Computed values

Compound  Symmetry  Case  Theory  Remark  Result  experimental value
Sc4GeTe7  P-3m1  -  DFT-LDA  -  enthalpy of formation -1.05 eV atom⁻¹  -
MoGe2  Pnma  +1.5% biaxial strain in the (001) plane  SevenNet-0 (machine-learned potential)  -  volume 16.4 Å3/atom  unstrained MoGe2 (Pnma): volume = 15.65 Å³/atom (diffraction)
Mg₄CdS₄Te  R3m  -  MACE-MPA-0 (machine-learned potential)  -  enthalpy of formation -1.12 eV atom⁻¹  -
ordered NbGe₀.₅Sn₀.₅  P-6m2  -  PET-MAD-S 1.6 (machine-learned potential)  -  bulk modulus B 144 GPa  -
ordered Sr₀.₅Ca₀.₅O  Pnma  -  MACE-MPA-0 (machine-learned potential)  -  volume 16.3 Å3/atom  -
GaIn₃Se₂S₂  R3m  -  BLYP+D3  -  enthalpy of formation -0.71 eV atom⁻¹  -
Al2InGaTeSe3  -  sheet, +2% biaxial strain in its plane  PBE0@PBE  doubtful  E_vac − E_CBM 3.39 eV  -
ordered InSe₀.₅S₀.₅  P3m1  ordered, space group P3m1, 17% unlike pairs  PBE+D3(BJ)  -  volume 27.7 Å3/atom  -
wurtzite aluminum antimonide  P6₃mc  [1-100], [0001] shear strain component = +1.5%  B3LYP  -  computed Eg (direct) 2.205 eV  unstrained AlSb (zincblende, F-43m): smallest direct gap = 2.4 eV
AlBaGe  P-6m2  under biaxial strain of +2.25% in the (0001) plane  PBE+D3(BJ)  -  density of states within about 0.2 eV of the Fermi energy 0.546 states/eV per atom; mean Fermi velocity ⟨vF⟩ 4.645 10⁵ m/s; strain energy Es 9.918 meV atom⁻¹; average in-plane stress (σxx + σyy)/2 (tensile > 0) 2.406 GPa  -
CoFeB₂  Pmc2₁  -  MACE-MPA-0 (machine-learned potential)  -  volume 7.7 Å3/atom  -
ReMoS₄  P-6m2  -  optB88-vdW  -  density of states within about 0.2 eV of the Fermi energy 0.652 states/eV per atom  -
ordered In₀.₅Ga₀.₅N  Pmc2₁  -  DFT (PBEsol)  without LO-TO splitting  top zone-centre optical mode 646 cm^-1  -
ordered In₀.₇₅Ga₀.₂₅N  P-43m  -  DFT (r2SCAN)  -  computed band gap Eg 0.28 eV  -
OsMg₂H₆  Fm-3m  under biaxial strain of +2% in the (111) plane  SevenNet-0 (machine-learned potential)  -  volume 8.4 Å3/atom  -
BiPt₆Sb  I4mm  -  PET-OMAD-S (machine-learned potential)  -  lowest zone-center optical phonon frequency (negative if imaginary) 44.19 cm^-1  -